1. diamond-cubic germanium in Fd-3m, #227: GGA-PBE Hill-averaged shear modulus GH 44.70 GPa, modulus of elasticity (Hill average) 107.2 GPa, elastic stiffness c11 104.2 GPa, elastic stiffness c12 37.05 GPa, elastic stiffness c44 54.15 GPa, Poisson's ratio from the Hill-averaged bulk and shear moduli 0.199; vs measured: shear modulus = 53.82 GPa (298 K, quasi-isotropic), Young's modulus = 130 GPa, C11 = 129 GPa (diamond), C12 = 48.3 GPa (single crystal, 298 K), C44 = 67.7 GPa (diamond, single crystal, 300 K), Poisson's ratio = 0.28
2. Fe2Pt2Pd3 in I4/mmm: MACE-MPA-0 (machine-learned potential) minimum optical phonon frequency ω_min at the Γ point (imaginary modes negative) 58.44 cm-1
3. CsRbGe₂Br₆ in Pm, #6: r2SCAN meta-GGA enthalpy of formation -1.33 eV per atom
4. Ga₃As₂N₅ in I-4m2, #119: r2SCAN meta-GGA calculated density 5.466 g/cm3, mean nearest-neighbour (NN) spacing 2.003 Å, lattice parameter a 3.291 Å, c-axis length 24.06 Å, mean distance d_avg of the 4 nearest atoms from the As site 2.153 Å
5. Ga₅InAs₆ in P3m1, #156: GFN1-xTB (tight binding) elastic stiffness c44 22.83 GPa
6. NaBe2Ge2 in P4/nmm: PET-OMAD-S (machine-learned potential) (remark: without LO-TO splitting) highest Γ-point phonon frequency 546 cm-1
7. diindium pentatelluride in I4/m, #87: AM05 V/N 34.5 Å³/atom; vs measured: In2Te5 (C2/c): volume = 35.19 Å³/atom (diffraction)
8. MnCoSb₄ in P2/m, #10, uniaxial strain ε = -2% along [100]: GGA-PBEsol V/N 20.2 Å³/atom
9. ordered Zr₀.₂₅Ti₀.₇₅N in Pm-3m, #221, uniaxial strain ε = +2% along [001]: GGA-PBEsol calculated energy gap 0.00 eV
10. titania(B), under 6 GPa: Buckingham (force field) (remark: without LO-TO splitting) highest Γ-point phonon frequency 970 cm-1; vs measured: TiO2 (C2/m): highest zone-centre phonon = 857 cm⁻¹ (nanostructure, Raman spectroscopy)
11. WMoO6 in P21/m, -1.5% biaxial strain in the (001) plane: GGA-PBEsol V/N 13.7 Å³/atom
12. Mo3ReS8 in Imm2, +2.4% uniaxial strain along [100], other dimensions held: PBE+D3(BJ) mean nearest-neighbour (NN) spacing 2.393 Å, shortest center-to-vertex distance in the Mo coordination polyhedron 2.398 Å, longest Mo–X distance (X = first-shell neighbor) 2.430 Å
13. Pb2SiSe4 in P21/c, +0.75% biaxial strain in the (001) plane: GGA-PBEsol E_strain 0.185 meV per atom, mean in-plane stress σ∥ (positive = tensile) 0.164 GPa
14. lithium metathioborate in P3m1, #156, uniaxial strain ε = -1% along [0001]: HSE06@PBE calculated direct band gap 2.393 eV
15. Bi₂Sb₂S₃Te₃ in R3m, #160: PBE+D3(BJ) calculated direct band gap 0.420 eV
16. cubic Laves phase LuAl₂, using the ScAl₂ cell parameters: r2SCAN meta-GGA mean nearest-neighbour (NN) spacing 2.825 Å, mean distance d_avg of the 16 nearest atoms from the Lu site 3.168 Å
17. ordered NiS₀.₅Se₀.₅ in P-6m2, #187: GGA-PBE minimum optical phonon frequency ω_min at the Γ point (imaginary modes negative) 97.70 cm-1
18. HfV₃O₈ in P2/m, #10: SCAN (remark: doubtful: it includes the strain energy of another functional's geometry) enthalpy of formation -2.93 eV per atom
19. smithsonite (zinc(II) carbonate) in R-3c, #167: r2SCAN meta-GGA calculated direct band gap 5.114 eV
20. hafnium monosilicide in Fm-3m, #225: MACE-MPA-0 (machine-learned potential) V/N 19.0 Å³/atom; vs measured: HfSi (Pnma): volume = 16.97 Å³/atom (diffraction)
21. OsGe in P213: GGA-PBEsol V/N 14.5 Å³/atom
22. CsRbSc₂Se₄ in C2/m, #12, uniaxial strain ε = -0.5% along [001]: DFT-LDA (remark: doubtful) electron band mass 0.62 m0
23. Sn₂PbSi in Pmm2, #25: DFT-LDA V/N 30.2 Å³/atom
24. BiSbTe₂ in P3m1, #156: PBE+D3(BJ) V/N 32.9 Å³/atom
25. NiWO4 in Cmmm, spins alternating (110) planes: rev-vdW-DF2 magnetic moment per atom 0.00 μ_B/atom
26. ordered Zr₀.₅Hf₀.₅O₂ in P-4m2, #115, under 12 GPa: DFT-LDA direction-averaged hole mass mh (harmonic mean) 1.127 m0
27. AgMo3 in P4/mmm: GGA-PBEsol ρ0λ along c 14.94 10⁻¹⁶ Ω m², Poisson's ratio from the Hill-averaged bulk and shear moduli 0.348, polycrystalline P-wave velocity 5.364 km/s, polycrystalline shear wave velocity 2.587 km/s, θD^el 345.4 K
28. Zn₂Hg₂S₃Se in Pmm2, #25, uniaxial strain ε = +1.6% along [100]: SevenNet-l3i5+D3(BJ) (machine-learned potential) E_strain 0.914 meV per atom, stress along the uniaxial loading direction (positive for tension) 0.775 GPa
29. GeSi₂N₄ in Pm, #6, biaxial ε∥ = +2.4%, (001) plane: GGA-PBEsol lattice parameter a 7.943 Å, lattice parameter b 3.038 Å, c-axis length 7.699 Å, calculated density 3.847 g/cm3, mean nearest-neighbour (NN) spacing 1.767 Å, shortest center-to-vertex distance in the N coordination polyhedron 1.724 Å
30. L12 Fe3Pt in Pm-3m: GGA-PBEsol V/N 12.3 Å³/atom; vs measured: volume = 12.97 Å³/atom (diffraction)
31. BaSrHfZrO₆ in Pmmm, #47: vdW-DF2 enthalpy of formation -3.76 eV per atom
32. BaZrNi₈Sn₂ in Cmmm, #65, uniaxial strain ε = -1.5% along [100]: MACE-MPA-0 (machine-learned potential) E_strain 1.322 meV per atom, stress along the uniaxial loading direction (positive for tension) -1.802 GPa